First-principles data

formula	symmetry	system	functional	remark	magnetic moment per atom [μ_B/atom]	observed
FeCo2Sn	P4/mmm	+1.6% biaxial strain in the (001) plane, other dimensions held	PBEsol+SOC	-	1.34	FeCo2Sn (Fm-3m): saturation moment per atom 1.295 μB (film, 5 K, magnetometry)
SmNiRuGe2	I-4m2	under 4.5 GPa	r²SCAN	doubtful: the cells may be in different spin or electronic states, so their differences needn't come from the stated change	1.15	-
Nb2TaVPb4Sb4	I4mm	-	LAK	-	0.18	-
CoPd4Ni2Cu	P4mm	(001) in-plane biaxial strain of +2%, no out-of-plane cell relaxation	HSE	doubtful: it relaxed to a cell whose proportions differ from the given one's by over 8%	0.71	-
Ni9ZnSb2	P4/mmm	-	GGA-PBEsol	-	0.03	-
CrRh3	Pm-3m	+1.2% uniaxial deformation along [111]	MN15-L	doubtful	0.53	-
K2BaMnV2O8	P-3m1	-	PBEsol+U	-	0.36	-
Mg2RuFeO6	R3	R3 order with 77% unlike pairs	HSE	doubtful	0.50	-
C14H16Cu2N8S4	P-1	at 1.5 GPa	r²SCAN+D3(BJ)	-	0.05	-
Mn4CuC2As	P-6m2	in the Mn4AuC2As lattice	HSE	doubtful: a control may not isolate what it is meant to, or may not be quite as described	1.83	-
MnFeCo4Ga2	R3m	R3m order with 75% unlike pairs	r²SCAN+rVV10	-	1.24	-
CaFe5	P6/mmm	-	r²SCAN	-	2.20	-
chromium ditelluride	Pnnm	(001) biaxial strain, ε = -1%	GGA-PBEsol	not the ground state	0.00	unstrained CrTe2 (P-3m1): saturation moment per atom 0.5667 μB
NbCo4Pt	F-43m	(001) biaxial strain, ε = +1.5%	LDA	-	0.62	-
NiCo4Ge2	R-3m	-	HISS	-	1.05	-
Sr2CuFeO3Se	P4/nmm	-	GGA-PBEsol	-	0.54	-